Formula & Space group & Case & Method & Remark & Result & experimental value \\
\hline
Bi4AsPSe3S & Cm & - & DFT-PBEsol & - & Voigt–Reuss–Hill shear modulus 21.87 GPa; aggregate Young's modulus Y (VRH) 55.35 GPa; maximum zone-centre phonon frequency ω_max of the modelled cell 339.5 cm^-1; mixing enthalpy with respect to Cm Bi4As2Se3S and Cm Bi4P2Se3S 3.816 meV/atom; νH 0.266; longitudinal sound velocity vl (polycrystalline) 2.971 km s⁻¹ & - \\
Sc2Ga2BN5 & Imm2 & - & vdW-DF-C09 & doubtful: it includes the strain energy of another functional's geometry & formation energy per atom -1.10 eV atom⁻¹ & - \\
WPtS3Te & P3m1 & - & rVV10 & - & stiffness matrix element C44 12.53 GPa; νH 0.268 & - \\
CsKAgSb & P21/m & - & BEEF-vdW & - & Debye temperature ΘD from the average sound velocity 127.2 K & - \\
CuIr2ScB2 & Cmmm & - & r2SCAN+D3(BJ)-ATM & - & electronic density of states near the Fermi level (within about 0.2 eV) 0.471 states/eV per atom & - \\
RhMnTiGe & F-43m & biaxially strained by -1.6% in the (001) plane & DFT-HSE06 & - & calculated energy band gap 0.96 eV & - \\
AgNaTe & F-43m & - & SevenNet-0 (machine-learned potential) & - & lowest optical phonon frequency at Γ (imaginary shown as negative) 70.26 cm^-1 & - \\
Rh2CuAl2 & P3m1 & - & DFT-HSE06 & - & calculated energy band gap 0.00 eV & - \\
Mg3LiRbO4 & Cm & - & BEEF-vdW & - & average volume per atom 13.2 Å³/atom & - \\
Zr2AuGa & I4/mmm & - & DFT-r2SCAN & - & average volume per atom 19.1 Å³/atom & - \\
InPt & P63/mmc & - & DFT-PBEsol & - & phonon-limited in-plane resistivity ρab at 300 K 4.533 μΩ·cm; phonon resistivity ρph parallel to c at T = 300 K 9.781 μΩ·cm; e-ph coupling constant 0.217; conduction-electron mean free path at 300 K 23.82 nm & - \\
Li2La2Mg2Si3Ge & C2 & - & r2SCAN+SOC & - & average volume per atom 20.9 Å³/atom & - \\
TlGaCl5F & P1 & - & PET-MAD-S 1.6 (machine-learned potential) & - & bulk modulus B0 31 GPa & - \\
Zn3STe2 & Imm2 & - & PET-OMAD-S (machine-learned potential) & - & lowest optical phonon frequency at Γ (imaginary shown as negative) 51.12 cm^-1 & - \\
InLiS2 & I4/mcm & - & DFT-r2SCAN & - & average volume per atom 20.8 Å³/atom & InLiS2 (Pna21): volume = 22.43 Å³/atom (diffraction) \\
AuPt3 & Pmmm & on the lattice of RhPt3 & rMS-RPBEl & - & electronic density of states near the Fermi level (within about 0.2 eV) 1.277 states/eV per atom; mean carrier speed at the Fermi energy 3.517 10⁵ m/s & - \\
Ti2Ga3B & Imm2 & - & DFT-PBEsol & - & electronic density of states near the Fermi level (within about 0.4 eV) 0.337 states/eV per atom; maximum zone-centre phonon frequency ω_max of the modelled cell 603.3 cm^-1 & - \\
GaCuRhCa2 & Imm2 & - & PET-OMat-S (machine-learned potential) & - & average volume per atom 20.9 Å³/atom & - \\
TiCoAl2 & P4/mmm & - & DFT-r2SCAN & - & average volume per atom 14.2 Å³/atom & - \\
AuRuF6 & R-3 & - & r2SCAN+rVV10 & not the ground state & maximum local spin moment 1.656 Bohr magnetons & - \\
Ag2CaBaAsP & C2/m & - & DFT-PBEsol & - & average volume per atom 23.2 Å³/atom & - \\
ZrTiSi & I4/mmm & - & DFT-r2SCAN & - & formation energy per atom -0.81 eV atom⁻¹ & - \\
VW2B4 & Immm & - & DFT-r2SCAN & - & average volume per atom 9.3 Å³/atom & - \\
ZnSr2O3 & Immm & - & HSE12s & - & calculated energy band gap 2.60 eV & - \\
Zn3Mg3GeS8 & C2/m & - & DFT (LDA) & - & formation energy per atom -0.94 eV atom⁻¹ & - \\
Ge2C3 & C2/m & - & DFT (LDA) & - & calculated minimum direct band gap 0.843 eV & - \\
GaNi2Ca & P63/mmc & - & PBEsol+DMFT & - & highest long-lived on-site d-electron moment in the paramagnetic (PM) phase 0.067 Bohr magnetons; largest equal-time local magnetic moment of any d shell 0.949 Bohr magnetons; quasiparticle mass enhancement 1.259 & - \\
Co2C & Pnnm & -2.4% strain applied along the [100] axis & DFT-PBEsol & - & average volume per atom 8.7 Å³/atom & unstrained Co2C (Pnnm): volume = 9.38 Å³/atom (diffraction) \\
Cu2ZnI4 & I-42m & +2% uniaxial strain along [100] & WC & - & calculated energy band gap 1.54 eV & Cu2ZnI4 (I-42m): band gap = 3.1 eV (film, optical absorption) \\
CdScKF6 & P312 & - & DFT-HSE06 & - & mass per unit volume 3.215 g/cc; mean nearest-neighbor separation 2.129 Å; lattice parameter a 5.792 Å; ⟨d⟩ from the K site to its 6 NNs 2.732 Å & - \\
CdSiF6 & R-3 & - & SevenNet-0 (machine-learned potential) & - & lowest optical phonon frequency at Γ (imaginary shown as negative) 97.60 cm^-1 & - \\
Sc2CS & P63/mmc & - & DFT-PBEsol & doubtful & ρ(300 K) 63.6 μΩ·cm & - \\